First-principles data

tetragonal Ag₂MgCl₂I₂ [I4/mmm], at 1.5 GPa; DFT (r2SCAN); calculated minimum vertical band gap: 2.697 eV
orthorhombic Sr₂Ta₂O₇ [Cmc2₁], (001) biaxial strain, ε = +2%; DFT (r2SCAN); calculated minimum vertical band gap: 3.317 eV [experiment: unstrained Sr2Ta2O7 (Cmcm): band gap = 4.6 eV]
triclinic C₁₀H₈BCl₂N₂ [P1̄]; HISS; calculated minimum vertical band gap: 0.356 eV
trigonal SrPbTeO₆ [P312]; hybrid DFT (HSE06); calculated minimum vertical band gap: 3.548 eV
orthorhombic SbNO₂F₆ [Cmmm]; HSE06+D3; calculated minimum vertical band gap: 5.925 eV; median photon energy of the optical transitions: 13.91 eV
tetragonal MgAs₂O₆ [P4̄2₁m]; hybrid DFT (HSE06); calculated minimum vertical band gap: 1.948 eV
orthorhombic Pb₃STe₂ [Immm], biaxially strained by +3% in the (010) plane, cell otherwise fixed; hybrid DFT (HSE06); calculated minimum vertical band gap: 1.003 eV; m_h* (harmonic average over directions): 0.152 m0; total energy per atom referenced to zero strain: 20.28 meV per atom; mean in-plane stress σ_∥ (positive = tensile): 3.171 GPa
monoclinic Ba₄Au₂SbP [P2/m]; PBE0-1/3; calculated minimum vertical band gap: 1.642 eV